When BP (F-43m) is measured, the smallest direct gap is 4.25 eV (film, photo- and electroreflectance). GW (G0W0 from PBE) gives wurtzite BP (P63mc) (+1% biaxial strain in the (0001) plane) a theoretical direct gap Eg,dir of 3.550 eV.

GW (G0W0 from PBE) gives tetragonal PTO a theoretical direct gap Eg,dir of 3.999 eV.

GLLB-SC predicts that GeN₄Si₂ (P2₁/m, no. 11) (at 5 gigapascals) has a theoretical direct gap Eg,dir of 6.154 eV.

In the lab, BN (hexagonal layered, P63/mmc) shows a smallest direct gap of 6.36 eV (film, 300 K, photocurrent excitation spectroscopy). HSE06@PBE predicts that h-BN (P63/mmc) (-3% biaxial strain in the (0001) plane) has a theoretical direct gap Eg,dir of 5.096 eV.

DFT (PBE) gives Ge₃O₈Zr (C222, no. 21) (-0.5% (001) biaxial strain) a theoretical direct gap Eg,dir of 2.349 eV.

DFT (PBEsol) predicts that LaInV2O8 (I-4m2) (on the lattice of LaYV2O8) has a theoretical direct gap Eg,dir of 2.172 eV.

rSCAN gives Y2Ti2O5Se2 (I4/mmm) (at 4 GPa) a theoretical direct gap Eg,dir of 0.454 eV.

HSEsol gives Ba2TiSnO6 (P4mm) (-1% biaxial strain in the (001) plane) a theoretical direct gap Eg,dir of 4.421 eV.

GW (G0W0 from PBE) predicts that CaMg₂Sb₂ (P3̄m1, no. 164) has a theoretical direct gap Eg,dir of 2.007 eV.

PBE+D3(BJ) gives Hf₃S₄Se₂ (P3̄m1, no. 164) (+1.5% (0001) biaxial strain) a theoretical direct gap Eg,dir of 1.368 eV.

HSEsol predicts that As₂CoMnV₂ (R3m, no. 160) (-4.5% (112̄0) biaxial strain) has a theoretical direct gap Eg,dir of 0.915 eV.

DFT (PBE) gives a sheet of MoO3 (-1.6% biaxial strain in its plane) a theoretical direct gap Eg,dir of 2.520 eV.